Relaxed structures from a DFT study of interstitial Mo in Bi2Te3 (R-3m)

They can include metastable forms and reference structures, such as a clean host or a free molecule. Learned potentials proposed many of the starting structures, and made any amorphous part.

A periodic cell (Bi20MoTe30, charge +3, net moment 3 μB), relaxed in DD-RSH-CAM:
51
Lattice="-10.9873 3.8061 0 -2.1975 6.3435 -10.4599 -2.1975 -8.8809 -10.4599" pbc="T T T"
Te -4.417 -2.533 -20.896
Bi -13.161 -0.024 -18.867
Bi -8.76 -0.055 -18.823
Te -13.211 2.507 -17.159
Te -10.992 -1.291 -17.078
Te -6.613 -1.347 -17.093
Te -13.174 -2.512 -14.309
Te -8.804 -2.474 -14.306
Te -4.378 -2.446 -14.309
Te -11 1.304 -14.339
Te -13.12 5.094 -14.288
Te -6.579 1.399 -14.175
Te -8.652 5.074 -14.211
Bi -6.596 -3.739 -12.593
Bi -13.241 0.013 -12.63
Bi -8.912 -0.016 -12.55
Bi -10.976 3.738 -12.588
Bi -11.004 -3.781 -12.52
Bi -4.308 0.025 -12.482
Bi -13.09 7.507 -12.495
Bi -6.556 3.835 -12.254
Te -8.761 -5.077 -10.491
Te -4.413 -5.135 -10.55
Te -10.995 -1.261 -10.455
Te -6.623 -1.227 -10.536
Te -13.148 2.551 -10.542
Te -10.974 6.337 -10.472
Te -8.82 2.524 -10.385
Te -4.357 2.497 -10.39
Te -6.569 6.406 -10.377
Bi -4.424 -2.565 -8.671
Bi -2.264 -6.505 -8.478
Bi -8.879 -2.431 -8.433
Bi -6.671 1.246 -8.445
Bi -2.069 1.284 -8.377
Bi -10.991 1.338 -8.337
Bi -4.385 5.009 -8.334
Bi -8.728 5.063 -8.297
Te -6.554 -3.755 -6.669
Te -2.327 -3.804 -6.714
Te -4.403 -0.13 -6.75
Te -8.846 -0.018 -6.638
Te -6.603 3.717 -6.616
Te -2.177 3.745 -6.622
Te -10.969 3.771 -6.586
Mo -4.391 -2.538 -5.233
Te -2.232 -1.317 -3.796
Te -8.758 2.569 -3.768
Te -4.367 2.617 -3.834
Bi -2.221 1.327 -2.102
Bi -6.52 1.433 -1.99

A periodic cell (Bi20MoTe30, charge +2, net moment 4 μB), relaxed in DD-RSH-CAM:
51
Lattice="-10.9873 3.8061 0 -2.1975 6.3435 -10.4599 -2.1975 -8.8809 -10.4599" pbc="T T T"
Bi -13.165 -0.006 -18.879
Bi -8.747 0.004 -18.837
Te -13.216 2.521 -17.16
Te -10.989 -1.253 -17.093
Te -6.609 -1.315 -17.104
Te -13.175 -2.512 -14.308
Te -8.792 -2.448 -14.308
Te -4.376 -2.44 -14.305
Te -10.988 1.333 -14.338
Te -13.134 5.115 -14.296
Te -6.551 1.423 -14.208
Bi -6.592 -3.734 -12.596
Bi -13.227 0.017 -12.627
Bi -8.877 0.02 -12.552
Bi -10.98 3.777 -12.597
Bi -11 -3.761 -12.521
Bi -4.315 0.047 -12.473
Bi -13.123 7.555 -12.538
Bi -6.572 3.896 -12.327
Te -4.408 -5.129 -10.573
Te -8.76 -5.068 -10.491
Te -10.972 -1.251 -10.463
Te -6.617 -1.217 -10.532
Te -13.15 2.559 -10.544
Te -10.997 6.366 -10.479
Te -2.219 -8.848 -10.449
Te -4.366 2.528 -10.411
Te -8.819 2.556 -10.399
Te -6.572 6.438 -10.369
Bi -4.412 -2.586 -8.617
Bi -2.259 -6.449 -8.479
Bi -6.667 1.263 -8.468
Bi -8.846 -2.439 -8.405
Bi -2.104 1.29 -8.391
Bi -10.988 1.338 -8.345
Bi -4.388 5.044 -8.345
Bi -8.742 5.1 -8.316
Te -2.326 -3.793 -6.699
Te -4.431 -0.116 -6.736
Te -6.554 -3.72 -6.611
Te -8.834 0.002 -6.645
Te -6.606 3.749 -6.637
Te -10.98 3.782 -6.604
Te -2.189 3.756 -6.635
Mo -4.392 -2.517 -5.238
Te -2.227 -1.313 -3.87
Te -6.461 -1.241 -3.785
Te -8.751 2.594 -3.78
Te -4.371 2.624 -3.835
Bi -2.232 1.305 -2.104
Bi -6.524 1.413 -2.002

A periodic cell (Bi20MoTe30, charge +1, net moment 1 μB), relaxed in DD-RSH-CAM:
51
Lattice="-10.9873 3.8061 0 -2.1975 6.3435 -10.4599 -2.1975 -8.8809 -10.4599" pbc="T T T"
Bi -13.178 -0.029 -18.899
Bi -8.776 -0.046 -18.878
Te -13.217 2.487 -17.172
Te -11.009 -1.287 -17.12
Te -6.614 -1.324 -17.13
Te -8.805 2.513 -17.042
Te -13.187 -2.517 -14.303
Te -4.378 -2.457 -14.28
Te -8.774 -2.448 -14.283
Te -10.996 1.312 -14.277
Te -8.616 5.029 -14.284
Te -13.125 5.067 -14.272
Te -6.565 1.472 -14.238
Bi -13.205 0 -12.593
Bi -13.164 7.547 -12.58
Bi -11 -3.778 -12.538
Bi -6.591 -3.74 -12.549
Bi -8.833 0.022 -12.509
Bi -4.33 0.029 -12.485
Bi -10.97 3.758 -12.5
Bi -6.539 3.863 -12.36
Te -4.414 -5.167 -10.559
Te -8.777 -5.102 -10.52
Te -10.971 -1.277 -10.491
Te -13.159 2.552 -10.524
Te -11.028 6.351 -10.502
Te -6.589 -1.219 -10.45
Te -8.797 2.532 -10.402
Te -4.362 2.506 -10.412
Te -6.598 6.397 -10.392
Bi -2.243 -6.454 -8.478
Bi -4.357 -2.659 -8.365
Bi -8.797 -2.489 -8.384
Bi -6.575 1.208 -8.404
Bi -10.986 1.283 -8.35
Bi -2.181 1.252 -8.351
Bi -4.407 5.032 -8.369
Bi -8.778 5.055 -8.343
Te -2.198 3.762 -6.651
Te -2.203 -3.922 -6.583
Te -8.81 -0.048 -6.631
Te -11.009 3.732 -6.61
Te -6.62 3.764 -6.643
Te -4.432 0.147 -6.424
Mo -4.39 -2.479 -5.534
Te -2.278 -1.331 -3.934
Te -8.763 2.566 -3.815
Te -4.376 2.663 -3.819
Bi -2.238 1.332 -2.061
Bi -6.554 1.365 -2.069
Te -0.029 0.007 -0.027

A periodic cell (Bi20MoTe30), relaxed in DD-RSH-CAM:
51
Lattice="-10.9873 3.8061 0 -2.1975 6.3435 -10.4599 -2.1975 -8.8809 -10.4599" pbc="T T T"
Bi -13.176 -0.039 -18.911
Bi -8.771 0.001 -18.872
Te -13.218 2.483 -17.184
Te -11.002 -1.279 -17.126
Te -6.606 -1.313 -17.136
Te -8.83 2.513 -16.974
Te -13.184 -2.52 -14.293
Te -4.382 -2.457 -14.279
Te -8.769 -2.433 -14.295
Te -11.02 1.328 -14.287
Te -8.596 4.952 -14.274
Te -13.126 5.072 -14.264
Te -6.551 1.51 -14.248
Bi -6.594 -3.754 -12.553
Bi -13.192 -0.005 -12.576
Bi -13.183 7.56 -12.577
Bi -10.989 -3.765 -12.536
Bi -4.347 0.036 -12.5
Bi -8.802 0.055 -12.538
Bi -10.988 3.752 -12.476
Bi -6.515 3.879 -12.356
Te -4.421 -5.153 -10.566
Te -8.77 -5.106 -10.518
Te -10.964 -1.265 -10.512
Te -6.606 -1.21 -10.475
Te -13.171 2.549 -10.514
Te -11.029 6.349 -10.514
Te -8.797 2.541 -10.399
Te -4.346 2.493 -10.392
Te -6.594 6.409 -10.384
Bi -2.23 -6.423 -8.466
Bi -8.768 -2.539 -8.398
Bi -6.571 1.183 -8.384
Bi -10.983 1.263 -8.361
Bi -4.404 5.036 -8.378
Bi -8.779 5.051 -8.35
Bi -4.362 -2.641 -8.321
Bi -2.202 1.243 -8.311
Te -2.204 -3.898 -6.599
Te -8.807 -0.076 -6.642
Te -10.999 3.716 -6.609
Te -6.612 3.761 -6.647
Te -2.195 3.771 -6.645
Te -4.443 0.119 -6.413
Mo -4.422 -2.459 -5.546
Te -2.287 -1.324 -3.948
Te -8.766 2.567 -3.815
Te -4.383 2.641 -3.833
Bi -6.571 1.316 -2.105
Bi -2.245 1.326 -2.058
Te -0.018 0.016 -0.028

A periodic cell (Bi20MoTe30, charge -2), relaxed in DD-RSH-CAM:
51
Lattice="-10.9873 3.8061 0 -2.1975 6.3435 -10.4599 -2.1975 -8.8809 -10.4599" pbc="T T T"
Bi -13.194 -0.074 -18.874
Bi -8.749 0.076 -18.9
Te -6.599 -1.29 -17.172
Te -13.22 2.505 -17.205
Te -10.975 -1.273 -17.123
Te -4.429 -2.465 -14.382
Te -10.981 1.35 -14.365
Te -13.182 -2.508 -14.314
Te -8.779 -2.498 -14.331
Te -6.709 1.368 -14.312
Te -13.183 5.139 -14.337
Bi -6.594 -3.779 -12.551
Bi -8.827 -0.019 -12.572
Bi -4.441 0.028 -12.614
Bi -13.212 0.095 -12.648
Bi -10.948 3.805 -12.563
Bi -13.138 7.559 -12.554
Bi -10.977 -3.727 -12.513
Bi -6.657 3.728 -12.396
Te -2.309 -1.246 -10.686
Te -11.036 -1.291 -10.595
Te -8.783 -5.051 -10.491
Te -4.385 -4.993 -10.518
Te -6.617 -1.23 -10.545
Te -4.43 2.515 -10.505
Te -10.962 6.302 -10.452
Te -2.196 -8.849 -10.441
Te -8.905 2.484 -10.428
Te -6.564 6.313 -10.409
Bi -2.181 -6.423 -8.545
Bi -6.721 1.207 -8.48
Bi -8.783 -2.5 -8.442
Bi -4.379 4.985 -8.362
Bi -4.056 -2.38 -8.253
Bi -2.192 0.997 -8.312
Bi -11.338 1.271 -8.329
Bi -8.804 5.084 -8.322
Te -6.592 -3.773 -6.725
Te -8.91 -0.004 -6.71
Te -6.596 3.688 -6.673
Te -2.165 3.699 -6.671
Te -4.347 0.117 -6.462
Mo -1.902 -1.244 -6.407
Te -2.279 -3.995 -6.298
Te -10.749 3.89 -6.066
Te -6.568 -1.222 -3.801
Te -8.705 2.49 -3.756
Te -4.352 2.585 -3.784
Te -2.264 -1.263 -3.748
Bi -6.573 1.218 -2.007
Bi -2.182 1.359 -2.014

A periodic cell (Bi20MoTe30, charge -2, net moment 2 μB), relaxed in DD-RSH-CAM with forces of up to 0.11 eV/Å left:
51
Lattice="-10.9873 3.8061 0 -2.1975 6.3435 -10.4599 -2.1975 -8.8809 -10.4599" pbc="T T T"
Te -15.365 1.278 -20.901
Bi -13.196 -0.087 -18.865
Bi -8.757 0.072 -18.884
Te -6.592 -1.311 -17.16
Te -13.226 2.501 -17.202
Te -10.966 -1.266 -17.118
Te -4.423 -2.477 -14.381
Te -10.983 1.344 -14.36
Te -13.167 -2.485 -14.311
Te -8.785 -2.504 -14.325
Te -6.68 1.358 -14.309
Te -13.151 5.114 -14.333
Te -8.779 5.107 -14.265
Bi -6.601 -3.783 -12.561
Bi -8.816 -0.019 -12.573
Bi -4.435 0.005 -12.597
Bi -13.199 0.065 -12.642
Bi -10.975 3.804 -12.58
Bi -13.126 7.555 -12.57
Bi -10.986 -3.717 -12.496
Bi -6.652 3.739 -12.386
Te -2.303 -1.241 -10.661
Te -11.032 -1.28 -10.583
Te -6.627 -1.236 -10.559
Te -8.78 -5.055 -10.486
Te -4.389 -4.982 -10.511
Te -4.416 2.522 -10.538
Te -10.968 6.3 -10.452
Te -8.869 2.508 -10.448
Te -6.551 6.316 -10.398
Bi -2.201 -6.434 -8.529
Bi -6.702 1.226 -8.529
Bi -8.784 -2.506 -8.43
Bi -4.368 4.986 -8.368
Bi -2.234 0.956 -8.28
Bi -11.296 1.304 -8.323
Bi -8.798 5.084 -8.322
Bi -4.1 -2.35 -8.247
Te -6.603 -3.793 -6.703
Te -8.891 0.019 -6.73
Te -6.593 3.701 -6.685
Te -2.167 3.687 -6.652
Mo -2.012 -1.243 -6.452
Te -2.202 -4.038 -6.358
Te -4.538 0.109 -6.443
Te -10.677 3.902 -6.176
Te -8.684 2.499 -3.762
Te -4.354 2.583 -3.779
Te -2.225 -1.216 -3.688
Bi -6.59 1.222 -2.002
Bi -2.186 1.408 -1.969

A periodic cell (Bi20MoTe30, charge -4, net moment 2 μB), relaxed in DD-RSH-CAM:
51
Lattice="-10.9873 3.8061 0 -2.1975 6.3435 -10.4599 -2.1975 -8.8809 -10.4599" pbc="T T T"
Bi -8.794 0.124 -18.904
Bi -13.245 -0.051 -18.844
Te -13.269 2.561 -17.277
Te -6.627 -1.225 -17.186
Te -10.998 -1.261 -17.144
Te -13.205 -2.571 -14.395
Te -8.853 -2.491 -14.396
Te -4.487 -2.465 -14.447
Te -11.044 1.424 -14.422
Te -6.658 1.381 -14.36
Te -13.073 5.125 -14.237
Te -8.787 5.112 -14.223
Bi -13.235 0.049 -12.761
Bi -8.854 0.025 -12.66
Bi -4.423 0.03 -12.653
Bi -6.682 -3.701 -12.597
Bi -11.033 -3.734 -12.528
Bi -10.921 3.776 -12.469
Bi -6.64 3.727 -12.375
Bi -13.094 7.526 -12.444
Te -2.285 -1.372 -10.742
Te -6.745 -1.184 -10.733
Te -4.435 -4.939 -10.575
Te -11.074 -1.212 -10.638
Te -4.428 2.53 -10.565
Te -13.186 -5.054 -10.476
Te -8.827 -5.045 -10.503
Te -8.77 2.468 -10.462
Te -10.991 6.244 -10.359
Te -6.548 6.312 -10.39
Bi -2.274 -6.286 -8.564
Bi -8.816 -2.466 -8.496
Bi -4.232 -2.011 -8.385
Bi -6.076 0.717 -8.318
Bi -11.262 1.366 -8.319
Bi -8.756 4.987 -8.299
Bi -4.416 4.998 -8.304
Bi -2.414 0.833 -8.233
Te -6.609 -3.701 -6.803
Te -8.726 -0.045 -6.795
Te -6.562 3.697 -6.666
Te -2.202 3.712 -6.645
Te -2.035 -4.089 -6.411
Mo -2.143 -1.311 -6.442
Te -10.674 3.702 -6.202
Te -4.343 0.224 -5.833
Te -8.678 2.488 -3.719
Te -4.416 2.619 -3.704
Te -2.133 -1.279 -3.647
Bi -6.618 1.218 -1.929
Bi -2.209 1.431 -1.943

A periodic cell (Bi20MoTe30, charge -3, net moment 1 μB), relaxed in DD-RSH-CAM:
51
Lattice="-10.9873 3.8061 0 -2.1975 6.3435 -10.4599 -2.1975 -8.8809 -10.4599" pbc="T T T"
Bi -13.23 -0.066 -18.855
Bi -8.779 0.128 -18.902
Te -13.263 2.546 -17.258
Te -6.622 -1.219 -17.173
Te -10.986 -1.274 -17.138
Te -13.207 -2.559 -14.384
Te -8.839 -2.504 -14.406
Te -4.476 -2.464 -14.443
Te -11.033 1.404 -14.432
Te -6.649 1.375 -14.349
Te -13.095 5.118 -14.27
Te -8.777 5.112 -14.215
Bi -8.86 0.001 -12.667
Bi -4.433 0.026 -12.661
Bi -13.229 0.053 -12.745
Bi -6.668 -3.705 -12.596
Bi -11.021 -3.741 -12.538
Bi -10.919 3.766 -12.5
Bi -13.104 7.51 -12.485
Bi -6.646 3.721 -12.366
Te -2.268 -1.37 -10.73
Te -6.737 -1.208 -10.726
Te -4.421 -4.933 -10.559
Te -11.065 -1.231 -10.635
Te -13.179 -5.053 -10.464
Te -8.821 -5.042 -10.504
Te -8.79 2.455 -10.458
Te -4.435 2.51 -10.539
Te -11 6.236 -10.356
Te -6.565 6.308 -10.39
Bi -2.259 -6.326 -8.574
Bi -8.816 -2.473 -8.486
Bi -4.225 -2.008 -8.402
Bi -11.275 1.35 -8.361
Bi -6.121 0.734 -8.316
Bi -2.391 0.874 -8.27
Bi -8.736 4.994 -8.3
Bi -4.405 5.001 -8.293
Te -6.588 -3.692 -6.803
Te -8.76 -0.024 -6.789
Te -6.555 3.688 -6.657
Te -2.193 3.7 -6.646
Te -2.106 -3.997 -6.408
Mo -2.114 -1.276 -6.421
Te -10.762 3.742 -6.143
Te -4.301 0.243 -5.868
Te -8.696 2.489 -3.736
Te -4.408 2.588 -3.702
Te -2.159 -1.261 -3.641
Bi -6.613 1.219 -1.933
Bi -2.201 1.444 -1.927

A periodic cell (Bi20MoTe30, charge +2, net moment 4 μB), relaxed in DD-RSH-CAM:
51
Lattice="-10.9873 3.8061 0 -2.1975 6.3435 -10.4599 -2.1975 -8.8809 -10.4599" pbc="T T T"
Bi -13.169 -0.009 -18.87
Bi -8.767 -0.029 -18.835
Te -13.223 2.518 -17.158
Te -10.986 -1.274 -17.094
Te -6.622 -1.317 -17.099
Te -13.18 -2.49 -14.306
Te -8.794 -2.46 -14.308
Te -4.376 -2.433 -14.302
Te -10.996 1.33 -14.328
Te -13.139 5.13 -14.283
Te -6.578 1.376 -14.182
Te -8.667 5.093 -14.228
Bi -6.59 -3.729 -12.588
Bi -13.216 0.026 -12.602
Bi -8.883 0.008 -12.553
Bi -10.976 3.766 -12.573
Bi -10.997 -3.756 -12.531
Bi -4.339 0.032 -12.493
Bi -13.096 7.552 -12.516
Bi -6.549 3.861 -12.292
Te -8.767 -5.061 -10.507
Te -4.409 -5.094 -10.542
Te -11.011 -1.24 -10.465
Te -6.635 -1.219 -10.526
Te -13.144 2.568 -10.526
Te -10.958 6.356 -10.477
Te -2.214 -8.854 -10.436
Te -8.824 2.547 -10.416
Te -4.345 2.528 -10.416
Te -6.572 6.402 -10.401
Bi -4.432 -2.552 -8.65
Bi -2.258 -6.476 -8.483
Bi -8.872 -2.437 -8.426
Bi -10.992 1.348 -8.368
Bi -6.641 1.278 -8.449
Bi -2.099 1.3 -8.389
Bi -4.391 5.039 -8.355
Bi -8.753 5.09 -8.341
Te -4.405 -0.068 -6.76
Te -6.575 -3.758 -6.692
Te -2.314 -3.785 -6.713
Te -8.828 -0.015 -6.658
Te -6.604 3.743 -6.64
Te -10.973 3.785 -6.614
Te -2.188 3.769 -6.636
Mo -4.392 -2.518 -5.24
Te -2.209 -1.276 -3.789
Te -8.744 2.598 -3.781
Te -4.359 2.627 -3.844
Bi -2.215 1.338 -2.107
Bi -6.524 1.441 -2

A periodic cell (Bi20MoTe30, net moment 2 μB), relaxed in DD-RSH-CAM:
51
Lattice="-10.9873 3.8061 0 -2.1975 6.3435 -10.4599 -2.1975 -8.8809 -10.4599" pbc="T T T"
Bi -13.177 -0.017 -18.89
Bi -8.776 -0.037 -18.863
Te -13.221 2.501 -17.168
Te -10.999 -1.284 -17.119
Te -6.622 -1.331 -17.12
Te -8.799 2.53 -17.039
Te -13.179 -2.525 -14.28
Te -8.773 -2.46 -14.272
Te -4.384 -2.482 -14.269
Te -10.984 1.318 -14.276
Te -6.569 1.469 -14.258
Te -13.139 5.076 -14.261
Bi -13.198 0.005 -12.579
Bi -13.173 7.558 -12.559
Bi -10.991 -3.79 -12.531
Bi -6.596 -3.759 -12.527
Bi -8.806 0.023 -12.515
Bi -4.362 0.025 -12.496
Bi -10.972 3.775 -12.513
Bi -6.549 3.885 -12.374
Te -4.409 -5.158 -10.549
Te -8.777 -5.106 -10.493
Te -10.973 -1.291 -10.473
Te -6.594 -1.222 -10.457
Te -13.157 2.538 -10.525
Te -11.019 6.349 -10.489
Te -8.796 2.533 -10.415
Te -4.362 2.507 -10.433
Te -6.601 6.391 -10.392
Bi -2.236 -6.431 -8.462
Bi -4.355 -2.621 -8.369
Bi -8.793 -2.507 -8.412
Bi -6.58 1.226 -8.404
Bi -11.011 1.252 -8.37
Bi -2.176 1.258 -8.363
Bi -4.404 5.043 -8.386
Bi -8.785 5.051 -8.349
Te -8.809 -0.057 -6.654
Te -2.204 3.757 -6.663
Te -2.194 -3.916 -6.572
Te -11.013 3.721 -6.624
Te -6.619 3.759 -6.645
Te -4.431 0.169 -6.446
Mo -4.38 -2.454 -5.53
Te -6.426 -1.311 -3.855
Te -2.262 -1.314 -3.943
Te -8.751 2.555 -3.804
Te -4.384 2.63 -3.809
Bi -6.562 1.331 -2.07
Bi -2.241 1.332 -2.048
Te -0.019 -0.01 -0.016

A periodic cell (Bi20MoTe30, net moment 4 μB), relaxed in DD-RSH-CAM:
51
Lattice="-10.9873 3.8061 0 -2.1975 6.3435 -10.4599 -2.1975 -8.8809 -10.4599" pbc="T T T"
Bi -8.783 -0.073 -18.873
Bi -13.179 -0.022 -18.869
Te -13.218 2.494 -17.155
Te -10.995 -1.303 -17.105
Te -6.62 -1.329 -17.111
Te -8.836 2.474 -17.079
Te -13.18 -2.517 -14.291
Te -8.772 -2.466 -14.275
Te -4.373 -2.463 -14.261
Te -10.98 1.321 -14.267
Te -6.56 1.364 -14.284
Te -13.144 5.103 -14.25
Bi -13.188 0.009 -12.575
Bi -10.995 -3.776 -12.534
Bi -6.593 -3.775 -12.531
Bi -8.801 0.009 -12.505
Bi -4.362 0.017 -12.476
Bi -11.009 3.786 -12.488
Bi -6.545 3.859 -12.472
Bi -13.168 7.58 -12.539
Te -2.199 -8.872 -10.454
Te -8.798 -5.078 -10.476
Te -4.397 -5.14 -10.541
Te -10.984 -1.273 -10.466
Te -6.602 -1.251 -10.455
Te -13.17 2.53 -10.49
Te -10.995 6.345 -10.466
Te -8.777 2.545 -10.44
Te -4.371 2.528 -10.439
Te -6.591 6.349 -10.421
Bi -2.213 -6.447 -8.459
Bi -4.362 -2.655 -8.371
Bi -8.813 -2.517 -8.432
Bi -6.603 1.236 -8.413
Bi -10.964 1.271 -8.398
Bi -2.173 1.26 -8.373
Bi -4.402 5.04 -8.381
Bi -8.8 5.059 -8.367
Te -8.813 -0.057 -6.654
Te -6.626 3.745 -6.656
Te -2.203 3.761 -6.652
Te -2.157 -3.891 -6.635
Te -11.005 3.74 -6.63
Te -4.43 0.162 -6.511
Mo -4.399 -2.441 -5.46
Te -2.197 -1.275 -3.918
Te -6.513 -1.24 -3.805
Te -8.761 2.567 -3.786
Te -4.379 2.622 -3.813
Bi -6.57 1.341 -2.039
Bi -2.223 1.35 -2.044

A periodic cell (Bi20MoTe30, charge -1, net moment 1 μB), relaxed in DD-RSH-CAM:
51
Lattice="-10.9873 3.8061 0 -2.1975 6.3435 -10.4599 -2.1975 -8.8809 -10.4599" pbc="T T T"
Bi -13.177 -0.024 -18.888
Bi -8.776 -0.009 -18.857
Te -13.218 2.506 -17.175
Te -10.988 -1.268 -17.111
Te -6.615 -1.313 -17.121
Te -8.803 2.537 -16.986
Te -13.178 -2.527 -14.279
Te -4.389 -2.472 -14.276
Te -8.776 -2.445 -14.299
Te -11.012 1.345 -14.302
Te -6.535 1.496 -14.256
Te -13.143 5.083 -14.253
Bi -13.188 -0.004 -12.57
Bi -8.798 0.043 -12.55
Bi -13.182 7.566 -12.554
Bi -10.981 -3.773 -12.534
Bi -6.604 -3.766 -12.54
Bi -4.362 0.02 -12.49
Bi -10.983 3.77 -12.499
Bi -6.539 3.906 -12.38
Te -4.419 -5.139 -10.561
Te -8.776 -5.11 -10.493
Te -10.962 -1.279 -10.498
Te -6.617 -1.218 -10.49
Te -13.157 2.529 -10.512
Te -11.017 6.343 -10.472
Te -8.796 2.536 -10.419
Te -4.336 2.501 -10.411
Te -6.594 6.398 -10.379
Bi -2.226 -6.414 -8.468
Bi -8.783 -2.538 -8.435
Bi -10.999 1.235 -8.378
Bi -6.574 1.198 -8.406
Bi -4.401 5.043 -8.389
Bi -4.375 -2.609 -8.345
Bi -2.174 1.257 -8.329
Bi -8.784 5.052 -8.343
Te -8.794 -0.088 -6.662
Te -2.209 -3.894 -6.587
Te -10.982 3.697 -6.61
Te -6.601 3.739 -6.641
Te -2.208 3.753 -6.648
Te -4.456 0.126 -6.437
Mo -4.404 -2.455 -5.506
Te -2.274 -1.292 -3.965
Te -6.43 -1.347 -3.876
Te -8.755 2.55 -3.791
Te -4.398 2.609 -3.816
Bi -6.584 1.305 -2.074
Bi -2.25 1.331 -2.049
Te -0.009 -0.003 -0.013

A periodic cell (Bi20MoTe30, charge -1, net moment 3 μB), relaxed in DD-RSH-CAM with forces of up to 0.10 eV/Å left:
51
Lattice="-10.9873 3.8061 0 -2.1975 6.3435 -10.4599 -2.1975 -8.8809 -10.4599" pbc="T T T"
Bi -13.174 -0.013 -18.883
Bi -8.777 -0.036 -18.873
Te -13.231 2.514 -17.165
Te -10.982 -1.276 -17.125
Te -6.62 -1.312 -17.128
Te -8.821 2.533 -17.026
Te -13.18 -2.546 -14.279
Te -8.769 -2.47 -14.268
Te -4.384 -2.485 -14.251
Te -10.994 1.319 -14.262
Te -6.564 1.401 -14.287
Te -13.142 5.107 -14.233
Bi -13.204 -0.005 -12.562
Bi -10.989 -3.788 -12.529
Bi -6.594 -3.774 -12.511
Bi -8.794 0.025 -12.513
Bi -4.371 0.029 -12.485
Bi -11 3.787 -12.487
Bi -13.173 7.605 -12.53
Bi -6.545 3.912 -12.429
Te -13.184 -5.065 -10.463
Te -8.796 -5.103 -10.486
Te -4.409 -5.144 -10.547
Te -10.977 -1.283 -10.476
Te -6.61 -1.235 -10.46
Te -13.173 2.526 -10.5
Te -11 6.344 -10.459
Te -8.767 2.544 -10.434
Te -4.372 2.518 -10.443
Te -6.586 6.369 -10.406
Bi -2.22 -6.42 -8.458
Bi -8.798 -2.552 -8.446
Bi -4.367 -2.647 -8.355
Bi -6.587 1.22 -8.407
Bi -10.966 1.259 -8.399
Bi -2.187 1.26 -8.366
Bi -4.405 5.047 -8.391
Bi -8.796 5.066 -8.366
Te -8.81 -0.07 -6.671
Te -6.619 3.758 -6.661
Te -2.197 3.762 -6.663
Te -2.177 -3.869 -6.614
Te -11.005 3.738 -6.637
Te -4.431 0.178 -6.447
Mo -4.396 -2.446 -5.482
Te -2.22 -1.293 -3.957
Te -6.487 -1.317 -3.87
Te -8.743 2.54 -3.785
Te -4.384 2.598 -3.794
Bi -6.571 1.284 -2.069
Bi -2.23 1.316 -2.048

A periodic cell (Bi20MoTe30, charge +1, net moment 3 μB), relaxed in DD-RSH-CAM:
51
Lattice="-10.9873 3.8061 0 -2.1975 6.3435 -10.4599 -2.1975 -8.8809 -10.4599" pbc="T T T"
Te -4.411 -2.532 -20.908
Bi -8.777 -0.067 -18.863
Bi -13.18 -0.019 -18.871
Te -13.221 2.495 -17.16
Te -11 -1.296 -17.105
Te -6.625 -1.342 -17.11
Te -8.839 2.493 -17.063
Te -13.173 -2.507 -14.291
Te -8.777 -2.467 -14.279
Te -4.374 -2.466 -14.272
Te -10.978 1.31 -14.267
Te -6.57 1.399 -14.257
Te -13.141 5.081 -14.264
Te -8.642 5.072 -14.255
Bi -13.198 0.005 -12.584
Bi -13.161 7.537 -12.558
Bi -10.994 -3.778 -12.535
Bi -6.594 -3.761 -12.546
Bi -8.809 0 -12.512
Bi -4.367 0.012 -12.483
Bi -10.993 3.762 -12.508
Bi -6.548 3.849 -12.411
Te -8.775 -5.093 -10.491
Te -4.405 -5.142 -10.542
Te -10.981 -1.28 -10.455
Te -6.587 -1.251 -10.457
Te -13.158 2.536 -10.508
Te -11.005 6.355 -10.491
Te -8.794 2.535 -10.419
Te -4.36 2.519 -10.431
Te -6.592 6.377 -10.41
Bi -2.24 -6.464 -8.469
Bi -4.358 -2.629 -8.376
Bi -8.821 -2.482 -8.416
Bi -6.612 1.244 -8.424
Bi -11.002 1.275 -8.38
Bi -2.146 1.274 -8.39
Bi -4.398 5.03 -8.377
Bi -8.783 5.054 -8.347
Te -8.815 -0.047 -6.651
Te -2.201 3.758 -6.653
Te -2.172 -3.904 -6.581
Te -4.417 0.135 -6.552
Te -11.009 3.738 -6.631
Te -6.622 3.74 -6.65
Mo -4.393 -2.439 -5.484
Te -2.242 -1.285 -3.917
Te -8.762 2.58 -3.797
Te -4.373 2.632 -3.822
Bi -6.556 1.385 -2.039
Bi -2.234 1.361 -2.048

A periodic cell (Bi20MoTe30, charge +1, net moment 5 μB), relaxed in DD-RSH-CAM:
51
Lattice="-10.9873 3.8061 0 -2.1975 6.3435 -10.4599 -2.1975 -8.8809 -10.4599" pbc="T T T"
Te -4.395 -2.536 -20.905
Bi -13.174 -0.015 -18.856
Bi -8.774 -0.046 -18.84
Te -10.99 -1.295 -17.094
Te -6.616 -1.328 -17.096
Te -13.218 2.505 -17.144
Te -13.176 -2.512 -14.286
Te -8.788 -2.478 -14.282
Te -4.375 -2.463 -14.282
Te -10.987 1.321 -14.299
Te -13.141 5.123 -14.268
Te -6.582 1.338 -14.201
Te -8.722 5.088 -14.218
Bi -6.598 -3.768 -12.557
Bi -13.198 0.009 -12.58
Bi -10.993 -3.789 -12.523
Bi -8.872 -0.005 -12.528
Bi -4.345 0.015 -12.501
Bi -10.996 3.795 -12.544
Bi -13.128 7.577 -12.494
Bi -6.568 3.835 -12.325
Te -8.785 -5.075 -10.477
Te -4.402 -5.102 -10.512
Te -11.008 -1.263 -10.462
Te -6.623 -1.248 -10.502
Te -13.162 2.539 -10.501
Te -10.962 6.341 -10.463
Te -8.803 2.541 -10.427
Te -4.357 2.521 -10.424
Te -6.579 6.371 -10.412
Bi -4.408 -2.567 -8.605
Bi -2.234 -6.44 -8.443
Bi -8.844 -2.503 -8.439
Bi -10.966 1.285 -8.384
Bi -6.633 1.26 -8.423
Bi -2.113 1.275 -8.398
Bi -4.387 5.035 -8.363
Bi -8.771 5.069 -8.347
Te -6.593 -3.802 -6.671
Te -2.247 -3.82 -6.711
Te -4.401 -0.06 -6.721
Te -8.823 -0.046 -6.661
Te -6.609 3.737 -6.637
Te -2.193 3.75 -6.64
Te -10.982 3.758 -6.626
Mo -4.393 -2.546 -5.255
Te -2.197 -1.275 -3.801
Te -8.75 2.572 -3.778
Te -4.366 2.596 -3.829
Bi -2.21 1.31 -2.089
Bi -6.55 1.362 -2.026
